| crystal | symmetry | system | expt. | theory | volume per atom [Å3/atom] |
|---|---|---|---|---|---|
| Ta2Mo3Co3 | Amm2 | at 5 GPa | - | PET-OMat-S (machine-learned potential) | 14.2 |
| rhombohedral ordered Si2.5Ge0.5C2 | R3m | - | - | PET-MAD-S 1.6 (machine-learned potential) | 12.6 |
| monoclinic ordered Ge1.5Si1.5N4 | Pm | - | - | DFT (PBE) | 11.6 |
| orthorhombic Ba2ScNbO6 | Amm2 | - | - | MACE-MPA-0 (machine-learned potential) | 14.7 |
| rhombohedral HfC (hafnium carbide) | R3m | - | - | DFT (PBEsol) | 15.5 |
| Sn3GeTe4 | R3m | - | - | DFT (PBEsol) | 30.0 |
| monoclinic Zr3Ge3N8 | C2 | +1% biaxial strain in the (100) plane | - | DFT (PBEsol) | 12.7 |
| hexagonal PbSe (lead selenide) | P63/mmc | - | PbSe (Fm-3m): volume 28.67 Å³/atom (298 K, diffraction) | rev-vdW-DF2 | 29.7 |
| NaTl-type LiZn | Fd-3m | - | volume 15.14 Å³/atom (diffraction) | RPBE | 15.4 |
| trigonal ordered CdSe0.5Te0.5 | P3m1 | - | - | DFT (PBE) | 32.7 |
| cubic rubidium selenide | - | - | volume 42.97 Å³/atom (diffraction) | r2SCAN meta-GGA | 43.5 |
| rhombohedral ordered Hg0.5Zn0.5Se | R3m | - | - | r2SCAN meta-GGA | 26.0 |
| orthorhombic HgTiO2Cl2 | Pmm2 | - | - | MACE-MPA-0+D3(BJ) (machine-learned potential) | 18.8 |
| Hf2Ti2VN5 | R3m | - | - | SevenNet-0 (machine-learned potential) | 10.4 |
| monoclinic ZrO2 | P21/c | +1.5% uniaxial strain along [010] | unstrained ZrO2 (P21/c): volume 11.72 Å³/atom (diffraction) | PET-MAD-S 1.6 (machine-learned potential) | 11.8 |
| tetragonal Fe2CoNi | P4/mmm | -2% biaxial strain in the (001) plane | - | EAM (force field) | 11.4 |
| cubic K2TlScBr6 | Fm-3m | at 2 GPa | - | DFT (PBEsol) | 33.9 |
| Ga2AsSb | P3m1 | - | - | SevenNet-l3i5 (machine-learned potential) | 26.7 |
| rhombohedral InScZnO4 | R3m | - | - | MACE-MPA-0+D3(BJ) (machine-learned potential) | 12.8 |
| fluorite-type nickel disilicide | - | +1.5% biaxial strain in the (001) plane | unstrained NiSi2 (Fm-3m): volume 13.17 Å³/atom (diffraction) | MACE-MPA-0 (machine-learned potential) | 13.6 |
| TlCl | Fm-3m | - | TlCl (Pm-3m): volume 29.68 Å³/atom (diffraction) | DFT (PBE) | 34.5 |
| tetragonal Sr2BiNbO6 | P4/mmm | - | - | DFT (PBE) | 15.6 |
| beta-silicon nitride | - | +3.6% uniaxial strain along [1-100] | unstrained Si3N4 (P63/m): volume 10.39 Å³/atom (200 K, diffraction) | DFT (PBE) | 10.8 |
| cubic Li2InSn | Fm-3m | at 8 GPa | - | DFT (PBEsol) | 16.4 |